formula	space group	case	functional	remark	result	measured
Cs3KPb4O6	R3	-	HSE06	-	longitudinal speed of sound in a polycrystal 2.227 km/s; transverse speed of sound in a polycrystal 1.260 km/s; elastic Debye temperature 139.9 K	-
Mg1 Sc1 Si2	P4/mmm	with the lattice vectors of MgScGe2	PBEsol	doubtful	mean Fermi velocity 6.056 10⁵ m/s	-
Al3 In1 P3 Sb1	Pmm2	(001) biaxial strain, ε_∥ = +3%, ε_⊥ = 0	HSE06	-	calculated band gap 1.56 eV	-
YLu2F3Br6	C2/m	-0.5% uniaxial strain along [001]	r²SCAN-L	-	calculated band gap 3.88 eV	-
As1 Cd3 Cl1 I2	Pm	-	HSE12s	-	mean electron effective mass 0.19 m_e	-
Cu1 Fr1 Li1 Po2	I-4m2	-	PBEsol	-	volume 31.1 Å³/atom	-
Pt1 S6 Sn1 Ti1	R3	-	LDA	-	volume 19.6 Å³/atom	-
Li2Ca2SbBi	P-6m2	-	r2SCAN	-	mean electron effective mass 0.41 m_e	-
Ca8 Li1 Pd3	P422	-	MACE-MPA-0 (machine-learned potential)	-	volume 29.5 Å³/atom	-
Na2Ba2BiSb	P-4m2	-	r²SCAN+D3(BJ)-ATM	-	formation energy -0.93 eV/atom	-
tellurantimony (antimony telluride)	-	+1.6% [1-100] uniaxial strain	r²SCAN+D3(BJ)	-	lowest optical phonon at the zone centre (negative if imaginary) 47.50 cm⁻¹	-
Pd2AgAl	P4/mmm	-	r2SCAN	-	density of states within about 0.2 eV of the Fermi level 0.278 states/eV per atom; mean Fermi velocity 8.965 10⁵ m/s; shear modulus (Hill average) 52.48 GPa; Young's modulus (Hill average) 140.8 GPa; elastic constant C11 217.4 GPa; elastic constant C12 103.2 GPa	-
Y3N2	P-3m1	-	PBEsol	-	formation energy -1.48 eV/atom	-
MgCN2 (magnesium cyanamide)	R-3m	-	PET-OMAD-S (machine-learned potential)	-	lowest optical phonon at the zone centre (negative if imaginary) 240.1 cm⁻¹	-
Ta3Mo2	I4/mmm	-	mBEEF	-	formation energy -0.18 eV/atom	-
La1 Nb1 O6 Sr2	R-3	-	r²SCAN+D3(BJ)	without LO-TO splitting	highest zone-center phonon frequency 765 cm-1	-
KYF4 (potassium yttrium tetrafluoride)	P4/mmm	-	LDA	-	volume 14.1 Å³/atom	KYF4 (P32): volume 15.83 Å³/atom (293 K, diffraction)
Be1 Cd3 S2 Te2	P3m1	at p = 6 GPa	HSE06	-	calculated smallest direct gap 0.984 eV	-
YAgTe2	P2/m	-	MACE-MPA-0 (machine-learned potential)	-	shear modulus (Hill average) 15.09 GPa; Young's modulus (Hill average) 38.57 GPa; Poisson's ratio (Hill average) 0.278; longitudinal speed of sound in a polycrystal 2.898 km/s; transverse speed of sound in a polycrystal 1.607 km/s; elastic Debye temperature 167.7 K	-
Bi1 Ge1 V1	I4mm	-	HSEsol	-	calculated band gap 0.00 eV	-
P4Te3	R-3m	at 1.5 GPa	rVV10	-	density of states within about 0.2 eV of the Fermi level 0.130 states/eV per atom	-
La3RuBi	R3m	-	HSEsol+SOC	-	calculated band gap 0.00 eV	-
Au1 Lu2 O2	I4/mmm	-	PBEsol	-	bulk modulus 102 GPa	-
Be4 Hg1 Se4 Te1	Imm2	-	HSE06	-	formation energy -0.67 eV/atom	-